| formula | space group | system | method | result | experimental value |
|---|---|---|---|---|---|
| AuZn2 | Pnma, No. 62 | wavelength: 633, thickness: 10 | r2SCAN, from the optical spectrum | conduction-electron plasma energy 7.78 eV | - |
| trigonal yttrium oxyfluoride | - | - | hybrid DFT (HSE06) | computed minimum direct band gap 6.66 eV | band gap = 7.2 eV (powder) |
| Y3ScO6 | Ia-3, No. 206 | - | hybrid DFT (HSE06) | computed minimum direct band gap 5.40 eV; computed fundamental gap including spin–orbit effects 5.39 eV; crystallographic density Dx 4.81 g/cm³; decomposition energy (negative if stable) 28 meV atom⁻¹ | - |
| sodium magnesium hydride | Pnma, No. 62 | - | hybrid DFT (HSE06) | volume per atom 11.0 Å³ per atom | volume = 11.38 Å³/atom (diffraction) |
| BaSrCu2As2 | P-3m1, No. 164 | - | Meep, on r2SCAN | 365 nm extinction ratio as a wire-grid polarizer 20.8 dB; wire-grid polarizer transmittance at 365 nm 66 % | - |
| Tl2RuO4 | Pnma, No. 62 | - | r2SCAN+U | total magnetic moment per atom 0.00 μ_B/atom | - |
| LaZrTaO6 | P312, No. 149 | - | PBE0 | static dielectric constant κ 24.9 | - |
| Li6BeO4 | Pmmn, No. 59 | - | DFT (r2SCAN) | fraction of the positive contribution to thermal expansion canceled by modes with negative Grüneisen parameters at 300 K (r2SCAN) 0.00 %; mean linear thermal expansion coefficient at 300 K within the full quasi-harmonic approximation (r2SCAN) 18.2 ×10⁻⁶ K⁻¹; absolute difference between the r2SCAN mean linear thermal expansion coefficient at 300 K and 17 × 10⁻⁶/K 0.1 ×10⁻⁶ K⁻¹ | - |
| WMoS4 | Pmmn | - | hybrid DFT (HSE06) | computed electronic band gap 1.50 eV | WMoS4 (alloy, P63/mmc): band gap = 1.4 eV (photoluminescence at ambient conditions) |
| Si2(CN2)N2 | C2, No. 5 | - | r2SCAN+rVV10 | volume per atom 12.7 Å³ per atom | - |
| Nb3C2H | Immm, No. 71 | - | linear response in r2SCAN | total EPC strength 0.35 | - |
| Nb2Se9 | P-1, No. 2 | - | G₀W₀@r2SCAN | Nv*K* (electrons, G_0W_0) 2.8; smallest principal electron effective mass (G₀W₀) 0.61 m_0; largest principal electron effective mass (G₀W₀) 4.16 m_0; assured G₀W₀ conduction-band complexity factor 2.8; assured electron density-of-states effective mass (G0W0) 2.62 m_0 | - |